{"formula": "GeN₈Si₄Sn", "sg": "Pm", "case": "+0.8% isotropic strain within the (001) plane", "xc": "PET-OMAD-S (machine-learned potential)", "V/N [A^3/atom]": 11.8}
{"formula": "cubic rubidium cadmium fluoride", "sg": "Pm3̄m", "xc": "DFT (LDA)", "minimum optical phonon frequency ω_min at the Γ point (imaginary modes negative) [cm^-1]": 54.77, "one-third of the trace of the high-frequency dielectric tensor": 2.534}
{"formula": "InGaO3", "sg": "Cm", "case": "+1.6% uniaxial strain along [001]", "xc": "CHGNet 0.3.0 (machine-learned potential)", "V/N [A^3/atom]": 12.6, "observed": "unstrained InGaO3 (P63/mmc): volume 11.42 Å³/atom (diffraction)"}
{"formula": "AlAs₂GaN₄", "sg": "P3m1", "case": "in the In₂GaAlN₄ lattice", "xc": "DFT (PBE)", "mean distance to the closest neighbouring atom [Å]": 1.984, "average As-site bond length (4 nearest neighbors) [Å]": 2.180}